DFT results

| compound | space group | functional | result | experiment |
|---|---|---|---|---|
| PbCN2 | P21/m | HSE06 | calculated least direct gap 2.68 eV | - |
| Ti2MgCaN4 | R-3m | HSE06 | calculated least direct gap 2.50 eV | - |
| OsSbS | P21/c | r2SCAN | calculated least direct gap 1.44 eV | band gap 1.2 eV (powder, 300 K, handbook value) |
| Na2BaMg(CO3)2F2 | P-3m1 | HSE06 | calculated least direct gap 6.19 eV; density 3.53 g/cm³; energy above competing phases 71 meV/atom | - |
| Hg2SiSBr3 | P-1 | HSE06 | calculated least direct gap 2.51 eV | - |
| LaHTe | P4/nmm | HSE06 | calculated least direct gap 0.55 eV | - |
| GaIn2PS2 | P3m1 | HSE06 | calculated least direct gap 1.45 eV | - |
| Ag3CsS8 | R-3m | r2SCAN | calculated least direct gap 1.77 eV | - |
| SnCaTeO6 | P312 | HSE06 | calculated least direct gap 4.95 eV; density 5.24 g/cm³ | - |
| AuSbTe | C2/c | HSE06 | calculated least direct gap 0.73 eV | - |
| In2MgS4 | P-3m1 | HSE06 | calculated least direct gap 2.03 eV | - |
| LaGaGeI | R-3m | r2SCAN+D4 | calculated least direct gap 0.69 eV | - |
| TiBeNa2S4 | I-4 | r2SCAN | calculated least direct gap 2.58 eV | - |
| ThTlCsCl6 | F-43m | HSE06 | calculated least direct gap 5.52 eV | - |
| NbMg3ON3 | Cm | r2SCAN+rVV10 | calculated least direct gap 1.77 eV | - |
| Ag2LuScO4 | R-3m | HSE06 | calculated least direct gap 4.14 eV | - |
| TlAgSb2Te4 | R-3m | r2SCAN | calculated least direct gap 0.48 eV | - |
| InNaS2 | Pmc21 | HSE06+D3 | calculated least direct gap 2.85 eV; density 3.27 g/cm³ | - |
| Ag3KSe2 | P-3m1 | HSE06 | calculated least direct gap 2.76 eV | - |
| orthorhombic MgSiN2 | - | HSE06 | calculated least direct gap 6.03 eV | MgSiN2 (Pna21): smallest direct gap 6.35 eV (film, optical transmittance) |
| BaSnB2O6 | P312 | HSE06 | calculated least direct gap 4.83 eV | - |
| wurtzite-derived Mg2SbN3 | - | HSE06 | calculated least direct gap 2.73 eV | - |
| Sr2GaHf2N5 | P3m1 | HSE06 | calculated least direct gap 2.32 eV | - |
| WSi2N4 | P63/mmc | HSE06 | calculated least direct gap 2.98 eV | - |